First-principles data

According to r2SCAN, Mg₉In₂Sn [P4/mmm] (remark: doubtful: the k-mesh, or the interpolation on it, may be too coarse) has a unit-cell edge length a of 4.447 angstrom and a c-axis lattice parameter of 13.47 angstrom. As measured, ZrNCl (R-3m) has a volume of 17.29 Å³/atom (diffraction). At the rVV10 level, α-zirconium nitride chloride [Pmmn] shows a volume of 19.9 A^3/atom. According to PET-OMAD-S+D3(BJ) (machine-learned potential), In₂SeS [Imm2] (remark: without LO-TO splitting) has a highest-frequency Γ mode without LO–TO splitting of 293 1/cm. At the HSE06 level, BaSr5ZrO8 [Immm] shows a ΔE_mix vs. Fm3̄m Sr₆ZrO₈ and Fm3̄m Ba₆ZrO₈ of 13.05 meV per atom. According to HSEsol, a (100) slab of SrCuNiP₂ [I4̄m2] (film thickness 8.0 Å) (remark: doubtful: it includes the strain energy of another functional's geometry) has a surface formation energy of 1.18 J/m2. According to r2SCAN, a (110) slab of FePt₅Zn₄ [P4/mmm] (film thickness 7.9 Å) has a DOS near E_F (about ±0.2 eV) of 0.409 states/eV per atom, a spin polarisation near the Fermi level of -27.49 % and a highest spin moment of any atom of 3.434 Bohr magnetons. According to r2SCAN, Sc₃IrO [R3̄c] has a volume of 16.1 A^3/atom. According to PBEsol, HfZrTiPtAu₂Al₃ [Pm] has an E_f of -0.77 eV per atom. At the TPSS level, a substitutional S impurity at the Se site (S_Se) in Sn₃SeTe₂ [P3̄m1] (1 out of 4) (remark: doubtful: it includes the strain energy of another functional's geometry) shows a ΔE_sub of 0.19 eV. According to BEEF-vdW, SrCu [R3̄m] (remark: doubtful: it includes the strain energy of another functional's geometry) has an E_f of -0.13 eV per atom. According to HSEsol, a (110) film of MgSc3In2 (about 8 Å thick) has a calculated band-gap energy of 0.00 eV. At the HSE06+D3 level, a nanosheet of In₂GaTeSe₂ [Cm] (1L) shows an energy of cleavage of 0.18 J/m2. According to HSE12s, a substitutional Cr impurity at the Nb site (Cr_Nb) in 211 MAX phase Nb₂AlC (1 out of 16) has a DOS near E_F (about ±0.4 eV) of 0.292 states/eV per atom. According to PBEsol+DMFT, a (112̄0) slab of RbNiInCl₆ [P312] (film thickness 9.5 Å) has a largest paramagnetic-state d-shell local moment at long times of 1.893 Bohr magnetons and a maximum short-time (τ = 0) d-shell moment of 1.923 Bohr magnetons. At the PET-OMat-S (machine-learned potential) level, Ti₉AlGa₅ [Cm] shows a bulk elastic modulus of 114 GPa. At the WC level, the (110) surface of YSc4 [I4/m] (15.5 Å film) shows a DOS near E_F (about ±0.2 eV) of 2.026 states/eV per atom. According to r2SCAN, MgZnSnO₄ [Imma] has a unit-cell edge length a of 6.046 angstrom, a b of 6.230 angstrom and a c-axis lattice parameter of 8.696 angstrom. At the rev-vdW-DF2 level, delta-Al₃Ni₂ [P3̄m1] shows a DOS near E_F (about ±0.4 eV) of 0.286 states/eV per atom. Experiment gives undoped SnS1.6Se0.4 (alloy, P-3m1) an optical gap of 1.9 eV (300 K, piezoreflectance). At the DD-r²SCANH level, a substitutional As impurity at the S site (As_S) (site 3 of 4) in Sn₅S₈Se₂ [P3̄m1] (1 out of 24) shows a calculated maximum gap around the Fermi energy of 1.024 eV, a calculated energy separation between the highest filled and lowest empty states of 1.024 eV, a M_tot per cell of 1 Bohr magnetons and a highest spin moment of any atom of 0.411 Bohr magnetons. According to PET-OMAD-S (machine-learned potential), HfNbSn [I4/mmm] has a volume of 20.5 A^3/atom. At the PBEsol level, the (110) surface of Sc3Rh2Al [P4/mmm] (9.1 Å film) shows a calculated band-gap energy of 0.00 eV. At the r2SCAN level, the (100) surface of KRh2As2 [I4/mmm] (7.9 Å film) shows a DOS near E_F (about ±0.2 eV) of 0.667 states/eV per atom. At the HSE06 level, manganese gallate [C2/m] (remark: not the ground state) shows an E_f of -1.88 eV per atom. According to LAK, MgPb₂Sn₂Se₅ [Imm2] (remark: doubtful: it includes the strain energy of another functional's geometry) has an E_f of -0.62 eV per atom. According to TM, a neutral Mg-on-Sr antisite in BaSrMgTaO6 [F-43m] (40-atom cell, from the pure elements) (remark: doubtful: it includes the strain energy of another functional's geometry) has a formation energy of 2.86 eV. At the HSE06 level, a (101̄1) slab of MnSn [P6/mmm] (film thickness 10.6 Å) shows a calculated band-gap energy of 0.00 eV. At the r2SCAN level, the (100) surface of HfNbPd [P4/nmm] (5.1 Å film) shows a ⟨d_NN⟩ of 2.681 angstrom, a separation of the film's two opposite outermost atomic planes of 3.293 angstrom and a shortest interatomic contact of 2.647 angstrom. At the PET-OMAD-S (machine-learned potential) level, a (110) slab of Nb₅Ru₃ [P4/mmm] (film thickness 11.2 Å) shows a surface formation energy of 2.24 J/m2. According to BEEF-vdW, Al substituting for Si in Cu2FeSiSe4 [Fmm2] (1 in 4) (remark: doubtful) has a M_tot per cell of 0.111 Bohr magnetons and a highest spin moment of any atom of 3.154 Bohr magnetons. According to LDA, a (110) slab of baddeleyite-type TaNO (film thickness 3.5 Å) has a valence band maximum below the vacuum level of 5.90 eV. According to HSE06, a (100) slab of BaMgGa₃ [I4̄m2] (film thickness 6.8 Å) has a DOS near E_F (about ±0.2 eV) of 0.598 states/eV per atom. According to PBEsol, Y₃Ir₂NiAl₃ [P31m] has a DOS near E_F (about ±0.4 eV) of 0.624 states/eV per atom.